HSE06 hybrid DFT run on Al5PAs3Sb (space group #160) finished: computed minimum direct band gap = 1.509 eV
B1WC run on Mg3STe2 (space group #44) finished: computed minimum direct band gap = 2.967 eV
GW (G0W0 from HSE06) run on Ba2InO3F (space group #129), biaxially strained by +2% in the (001) plane, cell otherwise fixed finished: computed minimum direct band gap = 4.755 eV
HSE06 hybrid DFT run on Rb5KSOTe (space group #99) finished: computed minimum direct band gap = 1.755 eV
r2SCAN meta-GGA run on Sc4Ga3N7 (space group R3m), on the lattice of Sc4In3N7 finished: computed minimum direct band gap = 1.641 eV
r2SCAN meta-GGA run on greenockite (cadmium sulphide), -2% [0001] uniaxial strain finished: computed minimum direct band gap = 1.656 eV; vs measured: unstrained CdS (P63mc): band gap = 2.58 eV (at 1.3 K)
evGW@r2SCAN run on InAl3P2As2 (space group #25) finished: computed minimum direct band gap = 2.160 eV
r2SCAN meta-GGA run on LaAsS2 (space group #8) finished: computed minimum direct band gap = 0.833 eV